DFT results

rhombohedral Ga1 N2 Sc1 (No. 166) by GGA-PBEsol => B_0 218 GPa
NiPtAg2O4 (P2/m), -3% uniaxial strain along [010] by HSE06 hybrid DFT => lattice parameter a 6.180 angstrom, lattice parameter b 2.843 angstrom, c-axis length 6.411 angstrom, calculated density 8.772 g/cm3, average distance from each atom to its closest neighbor 1.984 angstrom, d_min(Ni–first shell) 1.870 angstrom
trigonal Ag1 Co2 Ru1 (No. 156), pressurized to 3 GPa by DFT-LDA => magnetic moment 0.7 μ_B/atom
geikielite (MgTiO3) (R-3), +2% biaxial strain in the (11-20) plane by GGA-PBEsol => average volume per atom 10 Å^3/atom [experimental value: unstrained MgTiO3 (R-3): volume 10.26 Å³/atom (diffraction)]
rhombohedral Al2 As1 In2 N3 (No. 160) by MS0 => average volume per atom 16 Å^3/atom
hexagonal Rb1 Sb1 Zn1 (No. 194) by r2SCAN meta-GGA => theoretical bandgap 0.9 eV
L12 Mn3Ge (Pm-3m) by LAK => magnetic moment 2.9 μ_B/atom [experimental value: Mn3Ge (D0_22, I4/mmm): saturation moment per atom 0.23 μB (298 K, composition Mn3.4Ge)]
cubic As1 Na3 (No. 221) by GGA-PBEsol => B_0 12 GPa [experimental value: As1 Na3 (α, P63/mmc): bulk modulus 24.5 GPa]
orthorhombic Ag1 Cu1 La2 (No. 38) by r2SCAN+D3(BJ)-ATM+SOC => average volume per atom 26 Å^3/atom
orthorhombic Hg2 Mg1 Te5 Zn2 (No. 44) by r2SCAN50 => average volume per atom 31 Å^3/atom
orthorhombic Al3 As1 In1 Sb3 (No. 38) by DFT-LDA (remark: doubtful: it includes the strain energy of another functional's geometry) => formation energy from the elements -0.2 eV atom⁻¹
InAl2NP2 (Imm2), +3% biaxial strain in the (001) plane by DFT-LDA => average volume per atom 18 Å^3/atom
tetragonal Ag1 In5 La1 (No. 123) by HISS+SOC => theoretical bandgap 0.0 eV
orthorhombic As1 Sb1 Sn1 Zn1 (No. 24) by HSE06 hybrid DFT => theoretical E_g^dir 0.256 eV
rhombohedral Ge1 Pd2 Si1 Ti2 (No. 160), under biaxial strain of -1.2% in the (0001) plane by r2SCAN meta-GGA => frequency of the lowest Γ-point optical mode (negative values denote imaginary frequencies) 67.98 cm-1, mean electronic dielectric constant ε_∞ 19.39, direction-averaged n(0) 4.403
trigonal Cd1 Pb5 Se3 Te3 (No. 156) by PBEsol0 => theoretical bandgap 1.4 eV